Computed values

Q: What does DFT-LDA give for ScAlN2 (space group P4/mmm)?
A: The elastic modulus C33 is 438.7 GPa and the elastic modulus C44 is 210.5 GPa.

Task: estimate the r2SCAN+rVV10 result for CdGeBr6 (space group R3, No. 146).
Answer: computed minimum direct band gap 1.715 eV

Q: What does DFT (PBE) give for CaCu5-type SrCu5 (space group P6/mmm, No. 191)?
A: The DOS within ~0.2 eV of EF is 0.474 states/eV per atom.

Q: What does GLLB-SC give for AlBN2 (space group P3m1, No. 156) (ε_biax = +2% in the (0001) plane, all other strains zero)?
A: The average electron effective mass is 0.38 m0.

Task: estimate the DFT-LDA result for SnAlS2F (space group P4/mmm, No. 123).
Answer: elastic modulus C44 51.62 GPa

Task: estimate the DFT (PBE) result for silicon carbide (space group Amm2, No. 38) (under biaxial strain of +3% in the (001) plane).
Answer: strain energy per atom 22.13 meV/atom and average of the two in-plane principal stresses (tension taken as positive) 10.09 GPa

Q: What does DFT-LDA give for SnPbGe2Se4 (space group Pm) (+1.5% biaxial strain in the (001) plane)?
A: The directional harmonic mean hole mass ⟨1/mh*⟩⁻¹ is 0.403 m0, the strain energy per atom is 3.139 meV/atom and the average of the two in-plane principal stresses (tension taken as positive) is 1.341 GPa.

Task: estimate the DFT (PBEsol) result for NaAgLi2H8N4 (space group C2) (+1.2% uniaxial strain along [001]).
Answer: a 7.790 Å, lattice parameter b 10.14 Å, c-axis length 5.425 Å, mass per unit volume 2.246 g/cm^3, nearest-neighbor distance averaged over all atoms 1.308 Å and min. N–1NN distance 1.031 Å

Task: estimate the DFT (PBEsol) result for La2Y2Si3 (space group P-6m2, No. 187).
Answer: volume per atom 30.4 A^3/atom

Q: What does DFT (PBEsol) give for hcp iron (space group P6_3/mmc, No. 194) (remark: without LO-TO splitting)?
A: The top zone-centre optical mode is 341 cm⁻¹.

Task: estimate the GLLB-SC result for ordered W0.5Mo0.5SSe (space group P3m1, No. 156) (+1% uniaxial strain parallel to [11-20]).
Answer: directional harmonic mean hole mass ⟨1/mh*⟩⁻¹ 0.760 m0

Experiment gives HfSiO4 (amorphous) a band gap of 6.0 eV.
Q: What does DFT (PBEsol) give for HfSiO4 (space group F-43m)?
A: The computed Eg is 4.96 eV.

Q: What does r2SCAN meta-GGA give for Mn3FeSi4 (space group R3)?
A: The DOS within ~0.2 eV of EF is 0.367 states/eV per atom, the spin polarization ratio near the Fermi energy is -47.66 % and the maximum site-projected spin moment is 2.204 μ_B.

Task: estimate the r2SCANh result for CdHgCl4 (space group P-4m2).
Answer: computed minimum direct band gap 3.086 eV

Q: What does PBE+U give for EuPd2Ag3 (space group P6_322, No. 182)?
A: The a is 5.184 Å and the c-axis length is 9.977 Å.

Q: What does DFT (PBE) give for Ti2N2O (space group Cmc2_1, No. 36)?
A: The average electron effective mass is 0.95 m0.

As measured, KF (Fm-3m) has a highest zone-centre phonon of 185.8 cm⁻¹.
Q: What does DFT (PBEsol) give for KF (space group Fm-3m) (remark: without LO-TO splitting)?
A: The top zone-centre optical mode is 184 cm⁻¹.

Q: What does MACE-MPA-0 (machine-learned potential) give for Heusler MnNi2Sb (space group Fm-3m, No. 225)?
A: The compression modulus is 132 GPa.

Q: What does PET-MAD-S 1.6 (machine-learned potential) give for ordered Ge0.125Si0.875 (space group P-4m2, No. 115) (under biaxial strain of -2% in the (001) plane)?
A: The volume per atom is 20.0 A^3/atom.

Q: What does DFT (PBEsol) give for scandium tantalate (space group Cmc2_1, No. 36)?
A: The computed Eg is 3.37 eV.

Q: What does DFT (PBE) give for mercury(II) phosphide (space group Pn-3m, No. 224)?
A: The DOS within ~0.2 eV of EF is 0.452 states/eV per atom.

Q: What does DFT-LDA give for SnMgO2 (space group P4mm, No. 99)?
A: The computed Eg is 1.42 eV.

Q: What does HSE06 hybrid DFT give for ordered In0.2Ga0.8P (space group I-4m2, No. 119)?
A: The computed minimum direct band gap is 2.185 eV.

Q: What does PBE+D3(BJ) give for ordered ZnS0.1Se0.8Te0.1 (space group Cm, No. 8) (ε_biax = -3% in the (001) plane, all other strains zero)?
A: The strain energy per atom is 20.83 meV/atom and the average of the two in-plane principal stresses (tension taken as positive) is -5.159 GPa.